B3LYP run on TiOsTe [No. 216] finished: computed band gap = 1.71 eV
hybrid DFT (HSE06) run on BaAg2Si2 [I4/mmm], on the lattice of BaAg2Ge2 (remark: without LO-TO splitting) finished: ω_max(Γ) = 347 1/cm
PBEsol+SOC run on TiMoSe4 [P-6m2] finished: average DOS within approximately ±0.2 eV of the Fermi level = 0.270 states/eV per atom
PET-OMAD-S (machine-learned potential) run on BeZn₃Se₃Te [No. 25] finished: average volume per atom = 22.3 Å³/atom
HSE06+D3(BJ) run on ordered GeS₁.₂₅Se₀.₇₅ [No. 6], on the lattice of Pt4S5Se3 (remark: doubtful: it relaxed to a cell whose proportions differ from the given one's by over 8%) finished: computed band gap = 0.00 eV
hybrid DFT (HSE06) run on La₂NiSb [No. 38] (remark: without LO-TO splitting) finished: ω_max(Γ) = 161 1/cm
DFT (r2SCAN) run on CaNbP2 [R-3m] finished: mass density = 4.179 g/cm3, average nearest-neighbor distance = 2.633 angstrom, lattice constant a = 3.670 angstrom, c = 19.92 angstrom, mean bond length between the Nb site and its 6 nearest neighbours = 2.569 angstrom
hybrid DFT (HSE06) run on ordered CsNbTe₀.₅S₀.₅Se₂ [No. 1] finished: enthalpy of formation = -1.01 eV per atom
PBEsol+DMFT run on Cu₃BS₄ [No. 121] finished: maximum PM-phase persistent d-shell moment = 0.034 Bohr magnetons, highest instantaneous on-site magnetic moment of the d electrons = 0.464 Bohr magnetons, quasiparticle mass enhancement 1/Z = 1.021
DFT-LDA run on Ti3RhAl3Sn2 [P-62m] finished: enthalpy of formation = -0.41 eV per atom
rigid-ion Morse (force field) run on titanium(IV) oxide(B) [No. 12], +1.5% uniaxial strain along [001] (remark: doubtful: it relaxed to a cell whose proportions differ from the given one's by over 8%) finished: average volume per atom = 12.4 Å³/atom [experiment: unstrained TiO2 (P42/mnm): volume 10.38 Å³/atom (diffraction)]
MACE-MPA-0 (machine-learned potential) run on ordered ZnIn₀.₅Ga₁.₅O₄ [No. 166] finished: C44 = 61.50 GPa, νH = 0.310, longitudinal sound velocity vl (polycrystalline) = 6.435 km s⁻¹, aggregate shear-wave velocity VS = 3.375 km s⁻¹, θD from the mean sound velocity = 499.2 K
HSE06+D3(BJ) run on Ge₃Ga₃Sb₃SeS₂ [No. 157] finished: average volume per atom = 25.0 Å³/atom
hybrid DFT (HSE06) run on ordered Ga₀.₇₅Al₀.₂₅Sb [No. 25] finished: computed band gap = 1.01 eV
DFT (r2SCAN) run on CaAg₂Se₂ [No. 139], on the lattice of SrAg2Se2 finished: median energy of optical excitations = 3.851 eV
DFT (r2SCAN) run on ordered Ga₀.₂Al₀.₈N [No. 82] (remark: without LO-TO splitting) finished: ω_max(Γ) = 736 1/cm
DFT (PBEsol) run on TiVP [No. 189] (remark: doubtful) finished: phonon-limited in-plane resistivity ρab at 300 K = 207.1 μΩ cm, ρph(300 K) along c = 92.54 μΩ cm, electron-phonon coupling strength λ = 0.855, electron mean free path λ (300 K) = 1.186 nm
DFT (PBEsol) run on Na₂InPS₄ [No. 121] finished: computed band gap = 2.13 eV
DFT-LDA run on TaPt [No. 129] finished: average DOS within approximately ±0.2 eV of the Fermi level = 0.479 states/eV per atom, mean Fermi velocity ⟨vF⟩ = 5.513 10⁵ m/s
LDA (VWN) run on HfW₃ [No. 123] finished: computed band gap = 0.00 eV
DFT (r2SCAN) run on Li₂SiF₆ (lithium silicofluoride) [No. 162] finished: mass density = 3.196 g/cm3, average nearest-neighbor distance = 1.770 angstrom, lattice constant a = 4.698 angstrom, c = 4.239 angstrom, mean bond length between the Si site and its 6 nearest neighbours = 1.699 angstrom [experiment: Li2SiF6 (hexagonal, P321): density 2.8 g/cm³]
hybrid DFT (HSE06) run on L21 Fe₂GaV, -2.25% biaxial strain in the (001) plane, other dimensions held (remark: without LO-TO splitting) finished: ω_max(Γ) = 361 1/cm
DSH run on CsK2I3 [P-3m1], on the lattice of RbK2I3 finished: computed lowest direct band-gap energy E_dir = 6.598 eV
DFT (r2SCAN) run on Heusler HfPd₂Sn [No. 225] finished: enthalpy of formation = -0.72 eV per atom
DFT (PBEsol) run on Ca2Fe3CoSi4 [C222] finished: average DOS within approximately ±0.4 eV of the Fermi level = 0.769 states/eV per atom, spin polarization near the Fermi level = -15.18 %, GH = 69.11 GPa, Hill Young's modulus EH = 173.7 GPa, highest Γ-point phonon frequency of the simulation cell = 424.0 1/cm, maximum site-projected spin moment = 0.496 Bohr magnetons
DFT (PBEsol) run on TaMo3N4 [P-3m1] finished: compression modulus = 374 GPa
PET-OMat-S (machine-learned potential) run on ordered AlP₀.₂Sb₀.₈ [No. 160] finished: enthalpy of formation = -0.19 eV per atom
DFT (PBEsol) run on ordered LiAl₀.₅Ga₀.₅S₁.₅Se₀.₅ [No. 1] finished: enthalpy of formation = -1.12 eV per atom
DFT (r2SCAN) run on Ba₄PIBr₄ [No. 8] finished: highest Γ-point phonon frequency of the simulation cell = 201.4 1/cm
DFT (r2SCAN) run on orthorhombic platinum monosilicide, +3% biaxial strain in the (100) plane, other dimensions held finished: lowest zone-center optical phonon frequency (negative if imaginary) = -39.34 1/cm
GW (G0W0@HSE06) run on Cs2LiSb [F-43m] finished: computed band gap = 1.80 eV
DFT (PBEsol) run on ordered Sn₀.₄Si₀.₂Ge₀.₄ [No. 160], at 2 GPa (remark: without LO-TO splitting) finished: ω_max(Γ) = 367 1/cm